Simulation summary

Within r²SCAN+SOC, BaPtZnIn (space group Cm) is found to have a density of states within about 0.4 eV of the Fermi level of 0.509 states/eV per atom.
Within GGA-PBEsol, Ga3In2Sb5 (space group Imm2) is found to have a bulk modulus of 47 GPa.
Na2ZnSiTe4 (space group I-4) was studied in GGA-PBEsol, where its hole mass (harmonic mean over directions) equals 0.389 m_e, its elastic constant C11 equals 46.23 GPa, its elastic constant C12 equals 21.30 GPa, its elastic constant C13 equals 20.45 GPa and its elastic constant C33 equals 17.97 GPa.
Within v2-sregTM, Al5AsPSb3 (space group R3m) is found to have a mean electron effective mass of 0.16 electron masses.
Within r²SCAN, AlN (space group P42/mnm) (remark: without LO-TO splitting) is found to have a highest zone-center phonon frequency of 835 cm⁻¹. In the lab, AlN (F-43m) shows a highest zone-centre phonon of 646 cm⁻¹ (film, infrared spectroscopic ellipsometry).
Within PET-OMat-S (machine-learned potential), RhRuZr2 (space group Fm-3m) (remark: without LO-TO splitting) is found to have a highest zone-center phonon frequency of 194 cm⁻¹.
Within HSE, AgCuHgSiSe4 (space group I-4) is found to have a mean electron effective mass of 0.11 electron masses.
HfRh6Ta (space group P4/mmm) was studied in PET-OMat-S (machine-learned potential), where its volume equals 15.0 Å³ per atom.
TaNb2N5 (space group Cmc21) was studied in r²SCAN, where its volume equals 12.8 Å³ per atom.
As2Ga4NP (space group R3m) was studied in HSE, where its calculated band gap equals 0.00 eV.
Within PBEsol+DMFT, gamma′-AlNi3 (space group Pm-3m) is found to have a largest lasting moment of a d shell in the paramagnet of 0.148 μB, a largest instantaneous moment of a d shell of 0.999 μB and a mass enhancement of the quasiparticles of 1.654.
LaSi2Sr (space group Pmc21) was studied in SOGGA, where its formation energy equals -0.63 eV per atom.
Cu2LaNi3 (space group P6/mmm) ((0001) in-plane biaxial strain of +1.2%) was studied in HSE, where its volume equals 14.9 Å³ per atom.
Ca2CdCuGa6 (space group C222) was studied in SCAN (remark: doubtful: it includes the strain energy of another functional's geometry), where its formation energy equals -0.43 eV per atom.
C2Nb3Ti (space group P3m1) was studied in GGA-PBEsol, where its calculated band gap equals 0.00 eV.
Ca2O6ScW (space group C2/m) was studied in GGA-PBEsol, where its bulk modulus equals 169 GPa.
CdMg3Te4 (space group P-43m) was studied in r²SCAN, where its lowest optical phonon at the zone centre (negative if imaginary) equals 46.18 cm⁻¹, its mean lattice thermal conductivity at 300 K equals 7.495 W/(m K) and its mean lattice thermal conductivity at 300 K with a single isotope of each element equals 7.726 W/(m K).
CoNi5 (space group Cmmm) was studied in PET-OMat-S (machine-learned potential), where its formation energy equals 0.00 eV per atom.
Within r²SCAN, FeV2 (space group P-3m1) (external pressure of 7.5 GPa) is found to have a change in volume of -2.928 %.
Within HSE06+D3, F4H2Hg (space group C2/m) (external pressure of 1.5 GPa) is found to have a lattice constant a of 9.678 Å, a density of 5.924 g/cm³ and a mean distance to the nearest neighbour of 1.262 Å.
In2NV2 (space group R-3m) was studied in PET-MAD-S 1.6 (machine-learned potential), where its formation energy equals -0.59 eV per atom.
Within r²SCAN, Ir2RhSc (space group P4/mmm) is found to have a density of states within about 0.2 eV of the Fermi level of 0.909 states/eV per atom and a mean Fermi velocity of 4.301 10⁵ m/s.
Within HSEsol, Cd3Se4Sn (space group I-42m) (-2% [100] uniaxial strain) is found to have a calculated smallest direct gap of 2.050 eV, an energy relative to the unstrained cell of 0.633 meV/atom and a uniaxial stress, positive in tension of -0.325 GPa.
Zr2W (space group C2/m) was studied in GGA-PBEsol, where its density equals 10.30 g/cm³, its mean distance to the nearest neighbour equals 2.784 Å, its lattice constant a equals 10.69 Å, its lattice constant b equals 3.284 Å, its lattice constant c equals 7.167 Å and its β of the conventional cell equals 110.1 °.